Calculated properties

SCAN predicts that the tin hafnium oxide SnHfO4 [Cc, no. 9] has an electron band mass of 0.91 m_0.
r²SCAN+rVV10+SOC gives C16H11BrO [P1, no. 1] an orientationally averaged effective hole mass (harmonic average) of 2.482 m_0.
PBEsol+DMFT predicts that TiNb2Sn intermetallic [P4_2/mmc, no. 131] has a maximum PM-phase persistent d-shell moment of 0.336 μ_B, a largest instantaneous d-shell magnetic moment of 1.754 μ_B and a quasiparticle mass renormalization of 1.213.
mBJ predicts that the strontium niobium oxide SrNb2O6 [P-31m, no. 162] (remark: doubtful) has an orientationally averaged effective hole mass (harmonic average) of 1.596 m_0.
rev-vdW-DF2 gives PtMo2Se2Te4 [P-6m2] (-1% biaxial strain in the (0001) plane) an electronic density of states near the Fermi level (within about 0.2 eV) of 0.402 states/eV per atom, an elastic strain energy of 2.175 meV/atom and an average in-plane stress (tensile positive) of -1.298 GPa.
In experiments on C3H20Cl2N2O5Pt (P-1) at ambient pressure, the volume is 9.32 Å³/atom (150 K, diffraction). r²SCAN+D3(BJ) gives C3H20Cl2N2O5Pt [P-1, no. 2] (at 1.5 GPa) an average volume per atom of 8.2 Å^3/atom.
r²SCAN gives the strontium tantalum hydride SrTaH7 [P2_1/m, no. 11] (at 12 GPa) an orientationally averaged effective hole mass (harmonic average) of 0.691 m_0.
PET-OMat-S (machine-learned potential) gives the titanium palladium germanide TiPd4Ge3 [I4/mmm, no. 139] (remark: without LO-TO splitting) a highest-frequency Γ mode without LO–TO splitting of 212 cm⁻¹.
PBEsol+SOC gives the cobalt chromium selenide CoCr2Se4 [C2/m, no. 12] (-1.5% biaxial strain in the (001) plane) a magnetic moment per atom of 0.82 μB per atom.
GGA-PBEsol gives Hf4SnC2As [P-6m2, no. 187] an electronic density of states near the Fermi level (within about 0.2 eV) of 0.256 states/eV per atom.
PET-OMat-S (machine-learned potential) gives Sr2LuInTe4 [Imma] (C2/m order with 62% unlike pairs) an average volume per atom of 34.8 Å^3/atom.
GGA-PBEsol gives SrHfTeO6 [P312, no. 149] a frequency of the lowest Γ-point optical mode (negative values denote imaginary frequencies) of 89.96 cm⁻¹, an orientationally averaged electronic relative permittivity εr,∞ of 3.614, an orientationally averaged refractive index in the long-wavelength limit of 1.901 and a birefringence (ne − no) of -0.241.
GGA-PBEsol predicts that Cd2ZnSe2Te [I-4m2, no. 119] (remark: without LO-TO splitting) has a highest-frequency Γ mode without LO–TO splitting of 196 cm⁻¹.
SevenNet-0 (machine-learned potential) gives CaGdPTe [R3m, no. 160] a frequency of the lowest Γ-point optical mode (negative values denote imaginary frequencies) of 87.57 cm⁻¹.
GGA-PBEsol predicts that WCoNi2Ge2 [P4mm] has a magnetic moment per atom of 0.11 μB per atom.
rev-vdW-DF2 gives Ba5Al6 [P-6m2] (remark: doubtful: it includes the strain energy of another functional's geometry) an E_f of -0.28 eV/atom.